First-principles data

## WMo3O12, sheet
GLLB-SC results
m_h* (harmonic average over directions): 1.389 m_0

## Ba2PSbTe6 in Fm-3m
DFT (LDA) results
theoretical density: 5.958 g/cm³
average nearest-neighbor distance: 2.905 Å
lattice parameter a: 11.00 Å
average distance from the Te site to its 2 nearest neighbors: 2.749 Å

## orthorhombic Lu3La3Ga2O10 in Fmm2, no. 42
DFT-PBEsol results
volume per atom: 13.8 A^3/atom

## HfSnSeS3, sheet, uniaxial ΔL/L_0 = +0.8% along the in-plane direction orthogonal to a shortest lattice vector
DFT-HSE06 results
calculated direct gap E_g,dir: 1.012 eV

## NiV2 in Fm-3m
DFT-PBEsol results
formation enthalpy: 0.49 eV/atom

## monoclinic ZrTi2N3 in C2/m, no. 12, biaxial ε_∥ = +1.2%, (010) plane
DFT-PBEsol results
average DOS within approximately ±0.4 eV of the Fermi level: 0.399 states/eV per atom
energy relative to the unstrained structure: 4.864 meV per atom
mean in-plane stress (negative in compression): 6.436 GPa

## Si5C4Ge in Cm, -0.5% uniaxial strain along [100]
DFT-PBEsol results
average DOS within approximately ±0.2 eV of the Fermi level: 0.105 states/eV per atom
energy relative to the unstrained structure: 0.394 meV per atom
uniaxial tensile stress (negative in compression): -1.708 GPa

## monoclinic Mn2TiMoO7 in Cm, no. 8
DFT-PBEsol results
magnetization M: 0.91 μ_B/atom

## trigonal KAgBr2 in P-3m1, no. 164
HSE06@PBE results
calculated direct gap E_g,dir: 3.691 eV

## trigonal MoNb2N3 in P-3m1, no. 164
DFT-PBEsol results
average DOS within approximately ±0.4 eV of the Fermi level: 0.591 states/eV per atom

## tetragonal CdZrO2Br2 in P4mm, no. 99, under 1 GPa
PBE+D3(BJ) results
lattice parameter a: 3.676 Å
cell parameter along the c axis: 8.217 Å
theoretical density: 5.914 g/cm³
average nearest-neighbor distance: 2.432 Å
d_min(Zr–first shell): 2.042 Å
longest Zr bond length in the first coordination shell: 2.042 Å

## monoclinic CuScCl4 in P2/m, no. 10
PET-OMAD-S+D3(BJ) (machine-learned potential) results
remark: without LO-TO splitting
highest optical phonon frequency at Γ: 340 cm-1

## orthorhombic Y3Ni4Ge4 in Immm, no. 71
DFT-PBE results
largest local magnetic moment (spin contribution): 0.000 Bohr magnetons

## Pt in Fm-3m
revTPSS results
volume per atom: 15.0 A^3/atom
expt.: volume = 15.09 Å³/atom (diffraction)

## monoclinic HfNb3Si4 in Pm, no. 6, -1.2% [100] uniaxial strain
PET-OMat-S (machine-learned potential) results
volume per atom: 15.8 A^3/atom

## rhombohedral Sc3Ga2N5 in R-3m, no. 166, lattice parameters set to Sc3In2N5 values
DFT (LDA) results
calculated direct gap E_g,dir: 0.959 eV

## Fe2Co2PtNi in P4mm, +1.2% biaxial strain in the (001) plane
EAM (force field) results
energy relative to the unstrained structure: 1.684 meV per atom
mean in-plane stress (negative in compression): 1.965 GPa

## monoclinic Al4GaP4Sb in Cm, no. 8, biaxial ε_∥ = -4.5%, (001) plane
DFT-PBE results
longest Al bond length in the first coordination shell: 2.621 Å
strain perpendicular to the (001) plane: 3.939 %

## tetragonal Ga2PSb in P-4m2, no. 115
DFT-r2SCAN results
calculated direct gap E_g,dir: 0.462 eV

## rhombohedral BiSbSe2Te in R3m, no. 160
DFT-PBEsol results
m_h* (harmonic average over directions): 0.196 m_0

## trigonal Ba2SrTi3O9 in P3m1, no. 156, +1.5% (001) biaxial strain, out-of-plane dimension fixed
rigid-ion Morse (force field) results
remark: doubtful
energy relative to the unstrained structure: 6.901 meV per atom
mean in-plane stress (negative in compression): 5.705 GPa

## Cd4SnSiO8 in F-43m
PBE+D3 results
formation enthalpy: -1.48 eV/atom

## ω-niobium metal
DFT-PBE results
volume per atom: 18.4 A^3/atom
expt.: Nb (Im-3m): volume = 18.56 Å³/atom (diffraction)

## orthorhombic Au4In7Bi in Amm2, no. 38, biaxial ε_∥ = +2.4%, (100) plane
RPBE results
volume per atom: 27.1 A^3/atom

## cubic Mn3RhN in Pm-3m, no. 221, +3.6% (001) biaxial strain, out-of-plane dimension fixed
DFT-PBE results
remark: doubtful
calculated band gap E_g: 0.00 eV

## tetragonal RbKHgO2 in I4mm, no. 107, +2.4% [001] uniaxial strain
DFT-PBE results
lowest optical-branch frequency at the BZ center (negative for an imaginary mode): 64.27 cm-1
mean electronic dielectric constant ε_∞: 3.026
static refractive index n(0) averaged over directions: 1.740

## tetragonal Y2ScInN4 in I-4m2, no. 119
PW91 results
conduction-band effective mass: 0.33 m_0

## trigonal PtPb4C4Sn in P3m1, no. 156
DFT-PBEsol results
formation enthalpy: 1.14 eV/atom

## cubic IrSn2 in Fm-3m, no. 225
PET-MAD-S 1.6 (machine-learned potential) results
volume per atom: 21.6 A^3/atom
expt.: volume = 21.22 Å³/atom (diffraction)

## TiMo3N2 in Imm2, +0.75% shear strain between [010] and [100]
DFT-r2SCAN results
average DOS within approximately ±0.2 eV of the Fermi level: 0.339 states/eV per atom
energy relative to the unstrained structure: 0.367 meV per atom
shearing stress (τ): 1.329 GPa

## tetragonal Rb2BrI in P4/mmm, no. 123
DFT (LDA) results
modulus of rigidity (Hill average): 12.93 GPa
polycrystalline Young's modulus (Hill): 32.83 GPa
elastic stiffness coefficient c11: 46.55 GPa
elastic stiffness coefficient c12: 12.43 GPa
elastic stiffness coefficient c13: 12.71 GPa

## CsPbBr2I in P4/mmm, +1.6% biaxial strain in the (100) plane, other dimensions held
PBE+D3 results
remark: doubtful
energy relative to the unstrained structure: 3.683 meV per atom